Within PBE, PtNi7Si8 in No. 8 (at 2.5 gigapascals) is found to have an a-axis length of 11.33 Å, a lattice parameter b of 6.711 Å, a cell length c of 5.244 Å, a crystallographic density D_x of 6.918 g/cm^3, an avg. NN distance r_NN of 2.295 Å and a minimum distance from Si to its nearest neighbors of 2.265 Å.
MnNiP2S6 in No. 5 (under biaxial strain of +2.4% in the (001) plane) was studied in rev-vdW-DF2, where its a-axis length equals 6.024 Å, its lattice parameter b equals 10.45 Å, its cell length c equals 6.564 Å, its crystallographic density D_x equals 3.103 g/cm^3, its avg. NN distance r_NN equals 2.153 Å and its minimum distance from S to its nearest neighbors equals 2.060 Å.
Fe3CoPt3Ni5 in No. 25 (under biaxial strain of +1% in the (001) plane) was studied in PBEsol, where its a-axis length equals 3.647 Å, its lattice parameter b equals 3.650 Å, its cell length c equals 10.83 Å, its crystallographic density D_x equals 12.73 g/cm^3, its avg. NN distance r_NN equals 2.560 Å and its minimum distance from Fe to its nearest neighbors equals 2.560 Å.
Within r²SCAN, Cs2PbF6 in No. 225 (at 2 gigapascals) is found to have an a-axis length of 8.919 Å, a crystallographic density D_x of 5.495 g/cm^3, an avg. NN distance r_NN of 2.317 Å, a minimum distance from Pb to its nearest neighbors of 2.077 Å, a longest Pb–neighbour distance in the first coordination sphere of 2.077 Å and a volume change of -9.421 %.
Within PBE, V10Ga3Sn3 in No. 189 is found to have an a-axis length of 7.596 Å and a cell length c of 5.054 Å.
WPt6Al6 in No. 8 was studied in PBEsol, where its a-axis length equals 10.38 Å, its lattice parameter b equals 7.699 Å, its cell length c equals 6.365 Å, its crystallographic density D_x equals 12.19 g/cm^3, its avg. NN distance r_NN equals 2.519 Å and its cell angle beta (conventional cell) equals 125.7 degrees.
Fe2Co2PtNi in No. 99 (under biaxial strain of -1.2% in the (001) plane) was studied in PBE, where its a-axis length equals 2.835 Å, its cell length c equals 9.008 Å, its crystallographic density D_x equals 11.09 g/cm^3, its avg. NN distance r_NN equals 2.454 Å, its minimum distance from Fe to its nearest neighbors equals 2.403 Å and its longest Fe–neighbour distance in the first coordination sphere equals 2.476 Å.
Within PBEsol, Nb2Mo5 in No. 69 (-2% strain applied along the [100] axis) is found to have an a-axis length of 3.100 Å, a lattice parameter b of 4.520 Å, a cell length c of 31.44 Å, a crystallographic density D_x of 10.04 g/cm^3, an avg. NN distance r_NN of 2.694 Å and a minimum distance from Mo to its nearest neighbors of 2.667 Å.
ordered Hf0.5Zr0.5WCr in No. 44 (-0.8% strain applied along the [010] axis) was studied in PBEsol, where its a-axis length equals 5.118 Å, its lattice parameter b equals 5.227 Å, its cell length c equals 7.271 Å, its crystallographic density D_x equals 12.66 g/cm^3, its avg. NN distance r_NN equals 2.712 Å and its minimum distance from W to its nearest neighbors equals 2.578 Å.
Within PBEsol, ZnO is found to have an a-axis length of 3.232 Å, a cell length c of 5.217 Å, a crystallographic density D_x of 5.727 g/cm^3 and an avg. NN distance r_NN of 1.970 Å. When ZnO (P63mc) is measured, a = 3.25, c = 5.21 Å and the density is 5.7 g/cm³ (zincite).
SrMoO3 in No. 221 (at 20 gigapascals) was studied in r²SCAN, where its a-axis length equals 3.863 Å, its crystallographic density D_x equals 6.668 g/cm^3, its avg. NN distance r_NN equals 2.092 Å and its ⟨d_NN⟩ (Sr site, 12-fold coordination) equals 2.732 Å. As measured, SrMoO3 (perovskite, Pm-3m) at ambient pressure has a = 3.975 Å and a density of 6.12 g/cm³ (from unit-cell volume).
ordered Ba0.5Sr0.5Hf0.5Ti0.5O3 in No. 47 was studied in PBE, where its a-axis length equals 4.109 Å, its lattice parameter b equals 5.764 Å, its cell length c equals 5.767 Å, its crystallographic density D_x equals 6.654 g/cm^3, its avg. NN distance r_NN equals 2.183 Å and its minimum distance from Ti to its nearest neighbors equals 1.982 Å.
MgGeTi2O6 in R3 was studied in PBEsol, where its a-axis length equals 5.146 Å, its cell length c equals 14.22 Å, its crystallographic density D_x equals 4.409 g/cm^3, its avg. NN distance r_NN equals 1.933 Å, its minimum distance from O to its nearest neighbors equals 1.868 Å and its longest O–neighbour distance in the first coordination sphere equals 2.305 Å.
Within PBE+D3(BJ), AlBNAs in No. 187 is found to have an a-axis length of 3.257 Å, a cell length c of 6.616 Å, a crystallographic density D_x of 3.463 g/cm^3, an avg. NN distance r_NN of 1.880 Å, a minimum distance from Al to its nearest neighbors of 1.880 Å and a longest Al–neighbour distance in the first coordination sphere of 1.880 Å.
Within PBEsol, L11 NiCu is found to have an a-axis length of 2.473 Å, a cell length c of 12.20 Å, a crystallographic density D_x of 9.422 g/cm^3, an avg. NN distance r_NN of 2.473 Å, a minimum distance from Cu to its nearest neighbors of 2.473 Å and a longest Cu–neighbour distance in the first coordination sphere of 2.485 Å.
LiMn2Ge3O9 in No. 2 was studied in PBE+U, where its a-axis length equals 6.613 Å, its lattice parameter b equals 7.834 Å and its cell length c equals 7.933 Å.
CoGe2 in No. 64 (at 8 gigapascals) was studied in PBEsol, where its a-axis length equals 10.60 Å, its lattice parameter b equals 5.510 Å, its cell length c equals 5.511 Å, its crystallographic density D_x equals 8.428 g/cm^3, its avg. NN distance r_NN equals 2.405 Å and its minimum distance from Ge to its nearest neighbors equals 2.398 Å. As measured, CoGe2 (face-centered orthorhombic) at ambient pressure has a density of 7.5 g/cm³.
PbFCl-type BaFI was studied in PBE, where its a-axis length equals 4.636 Å, its cell length c equals 8.477 Å, its crystallographic density D_x equals 5.162 g/cm^3, its avg. NN distance r_NN equals 3.009 Å, its minimum distance from Ba to its nearest neighbors equals 2.708 Å and its longest Ba–neighbour distance in the first coordination sphere equals 2.708 Å. Experiment gives it a = 4.654 Å. Experiment gives BaFI (P4/nmm) a density of 5.45 g/cm³ (Eu-doped).
Ba2TiTaO6 in No. 123 was studied in PBEsol, where its a-axis length equals 4.038 Å, its cell length c equals 8.093 Å, its crystallographic density D_x equals 7.545 g/cm^3, its avg. NN distance r_NN equals 2.168 Å, its minimum distance from O to its nearest neighbors equals 2.005 Å and its longest O–neighbour distance in the first coordination sphere equals 2.041 Å.
LuV2Co2B in Cmm2 was studied in PBE, where its a-axis length equals 5.077 Å, its lattice parameter b equals 8.951 Å and its cell length c equals 6.952 Å.
Mn2CoAgSb2 in No. 160 (-2% strain applied along the [11-20] axis) was studied in PBE, where its a-axis length equals 4.302 Å, its cell length c equals 21.73 Å, its crystallographic density D_x equals 7.554 g/cm^3, its avg. NN distance r_NN equals 2.531 Å, its minimum distance from Ag to its nearest neighbors equals 2.697 Å and its longest Ag–neighbour distance in the first coordination sphere equals 2.867 Å.
Within PBE+D3(BJ), ordered W0.5Mo0.5SeTe in No. 11 (under biaxial strain of -1.6% in the (001) plane) is found to have an a-axis length of 5.995 Å, a lattice parameter b of 3.309 Å, a cell length c of 13.73 Å, a crystallographic density D_x of 8.509 g/cm^3, an avg. NN distance r_NN of 2.614 Å and a minimum distance from Se to its nearest neighbors of 2.509 Å.
ScInYN3 in No. 164 was studied in PBE, where its a-axis length equals 3.347 Å, its cell length c equals 16.19 Å, its crystallographic density D_x equals 6.146 g/cm^3, its avg. NN distance r_NN equals 2.346 Å, its minimum distance from In to its nearest neighbors equals 2.362 Å and its longest In–neighbour distance in the first coordination sphere equals 2.363 Å.
Within PBEsol, KNbO3 in Amm2 is found to have an a-axis length of 3.963 Å, a lattice parameter b of 5.681 Å, a cell length c of 5.698 Å, a crystallographic density D_x of 4.660 g/cm^3 and an avg. NN distance r_NN of 2.077 Å. In the lab, it shows a = 4.007 Å (perovskite, on the paper's own axes) and a density of 4.62 g/cm³ (distorted perovskite).